Calculated properties

formula	symmetry	system	method	remark	result	experimental value
CdZnGeSe4	I-4, tetragonal	-1.2% uniaxial strain along [100]	PBEsol	-	volume 24.7 Å³ per atom	-
AgTl4AlSe8	P-42m	-	HSE06	-	mean electron mass 0.12 electron masses	-
BaHBrCl	Pm	-1% biaxial strain in the (001) plane	WC	-	volume 25.3 Å³ per atom	-
Sr4MgSe5	R-3m, rhombohedral	-	PET-OMAD-S (machine-learned potential)	-	lowest optical phonon at the zone centre (negative if imaginary) 47.07 cm⁻¹; mean lattice thermal conductivity at 300 K 3.462 W/(m K); lattice thermal conductivity across the c axis at 300 K 3.184 W/(m K); lattice thermal conductivity along the c axis at 300 K 4.016 W/(m K); mean lattice thermal conductivity at 300 K with a single isotope of each element 3.520 W/(m K)	-
BaPtAs2	P2/m, monoclinic	-	r²SCAN	-	density of states within about 0.2 eV of the Fermi level 0.110 states/eV per atom; Drude plasma energy (mean over directions) 2.158 eV; resistivity times mean free path, ρλ (mean over directions) 73.25 10⁻¹⁶ Ω m²	-
MgAl2SnO6	P-3m1, trigonal	-	PET-OMat-S+D3(BJ) (machine-learned potential)	-	elastic constant C11 54.05 GPa; elastic constant C12 326.5 GPa; elastic constant C13 21.38 GPa; elastic constant C33 139.9 GPa; elastic constant C44 -1096 GPa	-
CdHg3Te4	P-4m2, tetragonal	-	r²SCAN	without LO-TO splitting	top optical phonon 144 cm⁻¹	-
Mg2HgZnS4	R3m, rhombohedral	-	PET-MAD-S 1.6+D3(BJ) (machine-learned potential)	-	bulk modulus 63 GPa	-
Ga2TaNbO8	P2, monoclinic	-	HSEsol+SOC	doubtful	hole mass (harmonic mean over directions) 1.429 m_e	-
Rb2NaCaF6	Fm-3m, cubic	at 6 GPa	HISS	-	volume 15.6 Å³ per atom	-
Ba2MgCdZn2Se6	C2/m	+0.8% biaxial strain in the (010) plane	r²SCAN	-	volume 26.3 Å³ per atom	-
Y2PdAg	P4/mmm	+2% biaxial strain in the (110) plane	r²SCAN	-	volume 23.1 Å³ per atom	-
LaSe2	P2_1/c, monoclinic	-	HSE06	-	theoretical band gap 0.75 eV	LaSe2 (P21/c): band gap = 1.06 eV (film, optical transmission)
Y2TeSe3	P-4m2	-	PBEsol	-	volume 23.6 Å³ per atom	-
Sc2GaSi2	P4/mbm, tetragonal	-	optPBE-vdW	-	energy of formation -0.61 eV per atom	-
Cu2ZnSnS4	I-4	+3.6% biaxial strain in the (001) plane, other dimensions held	r²SCAN	-	energy relative to the unstrained cell 24.50 meV/atom; mean in-plane stress, positive in tension 5.049 GPa	-
Hf2PtS2Se4	P3m1	-	rVV10	-	shear modulus (Hill average) 25.61 GPa; Young's modulus (Hill average) 63.40 GPa; elastic constant C11 129.2 GPa; elastic constant C12 30.69 GPa; elastic constant C13 15.60 GPa	-
LaGe5	Immm, orthorhombic	+0.75% biaxial strain in the (100) plane	r²SCAN	-	volume 21.4 Å³ per atom	-
MgHgS2	Pmc2_1, orthorhombic	-	AK13	-	hole mass (harmonic mean over directions) 0.920 m_e	-
Sr4BaO5	I4/mmm, tetragonal	-	r2SCAN+D4	-	static permittivity 26.1	-
ScAu4	I4/m, tetragonal	-	HSE06	-	lowest optical phonon at the zone centre (negative if imaginary) 75.18 cm⁻¹	-
β-Bi2Ti4O11	-	-1% biaxial strain in the (001) plane	r²SCAN	-	volume 12.1 Å³ per atom	unstrained Bi2Ti4O11 (C2/m): volume = 12.24 Å³/atom (diffraction)
Ru3Zn2Ge	P2/m, monoclinic	-	SevenNet-l3i5 (machine-learned potential)	-	volume 14.1 Å³ per atom	-
CaInGe	P3m1	-	PET-OMAD-S (machine-learned potential)	without LO-TO splitting	top optical phonon 200 cm⁻¹	-
Sc3ZnGa2	P4/mmm	-	r²SCAN	-	theoretical band gap 0.00 eV	-
InBi	P4/nmm, tetragonal	-	PBEsol	-	lowest optical phonon at the zone centre (negative if imaginary) 40.15 cm⁻¹	-
YAgTe2	P-42_1m, tetragonal	-	r²SCAN	without LO-TO splitting	top optical phonon 157 cm⁻¹	-
Ge2CN4	Aea2, orthorhombic	-	PBEsol	-	lowest optical phonon at the zone centre (negative if imaginary) 62.34 cm⁻¹; mean electronic relative permittivity 3.931; long-wavelength refractive index (mean over directions) 1.983	-
LaCuSi2	R-3m	-	r2SCAN+rVV10	-	density of states within about 0.2 eV of the Fermi level 0.285 states/eV per atom; mean Fermi velocity 5.283 10⁵ m/s	-
Cu5InTe	P4/mmm, tetragonal	-	HSE06	-	volume 16.3 Å³ per atom	-
LaAgTe	P4/nmm, tetragonal	-	WC	doubtful: it includes the strain energy of another functional's geometry	energy of formation -0.85 eV per atom	-
La4Ag3Zn	P4/mmm, tetragonal	at 2 GPa	PBEsol	-	lowest optical phonon at the zone centre (negative if imaginary) 40.10 cm⁻¹	-